Simulation summary

| crystal | symmetry | case | method | remark | result | observed |
|---|---|---|---|---|---|---|
| TaRh₂In | #225 | - | HSE06 | - | calculated energy band gap 0.00 eV | - |
| SnGeSi3 | R3m | - | HSE06 | - | calculated smallest direct gap 0.310 eV | - |
| Ba2NaAuO4 | P4/mmm | - | PBEsol | - | calculated density 7.080 g/cc; average nearest-neighbor distance ⟨d_NN⟩ 2.238 Å; unit-cell parameter a 6.012 Å; c-axis lattice parameter 3.625 Å; average distance from the Na site to its 2 nearest neighbors 2.237 Å | - |
| MoSSe | #62 | - | r²SCAN | - | density of states within about 0.4 eV of the Fermi energy 0.393 states/eV per atom | - |
| Cu₂HgSiS₄ | #7 | - | HSE12s | - | volume 19.7 Å3/atom | - |
| MgY₂F₈ | #12 | -1.5% uniaxial strain along [010] | MGGAC | - | calculated energy band gap 8.55 eV | - |
| HfAgNiCu | #47 | on the lattice of HfRhNiCu | PBEsol | - | density of states within about 0.2 eV of the Fermi energy 1.170 states/eV per atom; average electron speed at the Fermi level 2.615 10⁵ m/s; largest on-site spin moment 0.000 Bohr magnetons | - |
| CoNiGeSi | #31 | - | r²SCAN | - | calculated energy band gap 0.00 eV | - |
| TaCo5 | Cmmm | - | PBEsol | - | net magnetization 0.78 μB/atom | - |
| Ta₂SiGe₃ | #5 | - | MACE-MPA-0 (machine-learned potential) | - | bulk elastic modulus 193 GPa | - |
| La₂NiAs₂ | #139 | - | HSE06 | - | calculated energy band gap 0.00 eV | - |
| PtAl | #129 | - | HSE12s | - | density of states within about 0.4 eV of the Fermi energy 0.234 states/eV per atom | - |
| InBN2 | P-4m2 | at 4.5 GPa | r²SCAN | - | volume 9.8 Å3/atom | - |
| Ga₃Bi₃Te₄Se₂ | #2 | - | PBEsol | - | E_form -0.23 eV/atom | - |
| MgCd₃S₂Te₂ | #38 | - | HSE06 | - | maximum zone-centre vibrational frequency of the computational cell 301.4 1/cm | - |
| In₂GaAlSe₄ | #5 | - | HSE06 | - | minimum optical phonon frequency ω_min at the Γ point (imaginary modes negative) 20.40 1/cm | - |
| W2TaMo3 | P2/m | - | r²SCAN | - | calculated density 14.41 g/cc; average nearest-neighbor distance ⟨d_NN⟩ 2.724 Å; unit-cell parameter a 2.768 Å; cell length b 4.473 Å; c-axis lattice parameter 7.784 Å; β (conventional cell) 90.04 deg | - |
| Mg₃Pd₄Al₂ | #164 | - | r²SCAN | - | E_form -0.73 eV/atom | - |
| La₂CuAg | #160 | - | PBEsol | - | E_form 0.04 eV/atom | - |
| MgCd₂ZnSe₄ | #160 | - | DD-r2SCANH | - | calculated smallest direct gap 2.350 eV | - |
| Be4SeTe3 | P-4m2 | at 6 GPa | PET-OMAD-S (machine-learned potential) | - | volume 19.1 Å3/atom | - |
| beta-molybdenum monoboride | #63 | -0.5% biaxial strain in the (010) plane | PET-OMat-S (machine-learned potential) | without LO-TO splitting | highest phonon wavenumber at q = 0 (without LO–TO splitting) 666 1/cm | - |
| BeZn4SeTe4 | Imm2 | +0.5% biaxial strain in the (100) plane | HSEsol | - | calculated energy band gap 2.23 eV | - |
| TiCo2Ge | Fm-3m | +2% biaxial strain in the (110) plane, other dimensions held | r²SCAN | without LO-TO splitting | highest phonon wavenumber at q = 0 (without LO–TO splitting) 252 1/cm | - |
| BaPdF6 | Fm-3m | - | PBEsol | doubtful | electron effective mass 1.15 m_0 | - |
| ZrGeO4 | I41/a | - | r²SCAN | - | unit-cell parameter a 4.879 Å; c-axis lattice parameter 10.59 Å; calculated density 6.004 g/cc; average nearest-neighbor distance ⟨d_NN⟩ 1.837 Å; avg. distance from Ge to its 4 NNs 1.775 Å | a = 4.87, c = 10.57 Å (scheelite type) |
| hcp gallium | - | - | LDA | - | volume 17.2 Å3/atom | Ga (Cmcm): volume = 18.68 Å³/atom (257 K, diffraction) |
| ZrPt₂SSe₅ | #156 | - | r2SCAN+D3(BJ) | - | minimum optical phonon frequency ω_min at the Γ point (imaginary modes negative) 24.73 1/cm | - |
| CaRh₃GaGe | #187 | - | PBEsol | - | calculated energy band gap 0.00 eV | - |
| CdHg₂Zn₂Se₅ | #160 | +3.6% biaxial strain in the (0001) plane | PET-OMAD-S (machine-learned potential) | - | volume 27.2 Å3/atom | - |
| InAlO₃ | #160 | - | PBEsol | - | minimum optical phonon frequency ω_min at the Γ point (imaginary modes negative) 179.3 1/cm; average high-frequency dielectric constant 4.011; direction-averaged n(0) 2.003; birefringence n_∥ − n_⊥ relative to the optic axis -0.066 | - |
| MgScAg₄ | #216 | - | LDA | - | density of states within about 0.4 eV of the Fermi energy 0.568 states/eV per atom | - |